Calculations on tungsten diarsenide (WAs₂) (No. 12) (+0.8% (001) biaxial strain) with DFT-PBEsol yield a volume of 16.9 A^3/atom.
Calculations on zirconium monosulfide (ZrS) (No. 186) with PET-OMat-S (machine-learned potential) yield a volume of 21.7 A^3/atom. Experimentally, ZrS (P4/nmm) has a volume of 19.88 Å³/atom (diffraction).
With HISS, we obtain for Ru₆PtNi₂ (No. 164) (under 1.5 GPa pressure) a volume of 12.8 A^3/atom.
With DFT-HSE06, we obtain for Sr₅N₂Se₂ (No. 12) (+1.5% (001) biaxial strain) a volume of 27.0 A^3/atom.
With DFT-PBEsol, we obtain for MgFe2O3 (Immm) a volume of 9.5 A^3/atom.
With PET-MAD-S 1.6 (machine-learned potential), we obtain for La3RuGa (Fmmm) a volume of 26.0 A^3/atom.
Calculations on HfV₂Ta₆C₆ (No. 71) (-2.4% (010) biaxial strain) with DFT-r2SCAN yield a volume of 12.2 A^3/atom.
With GFN1-xTB (tight binding), we obtain for MoW₆ (No. 12) a volume of 17.3 A^3/atom.
Calculations on Ga₂Si₂S₇ (No. 12) with SCAN yield a volume of 21.6 A^3/atom.
With DFT-r2SCAN, we obtain for BaRu3Ni2 (P6/mmm) a volume of 16.6 A^3/atom.
Calculations on ZrTa2Fe3 (P4/mmm) with PET-OMat-S (machine-learned potential) yield a volume of 14.9 A^3/atom.
With DFT-HSE06, we obtain for Y₂ZnPtO₆ (No. 12) a volume of 11.9 A^3/atom.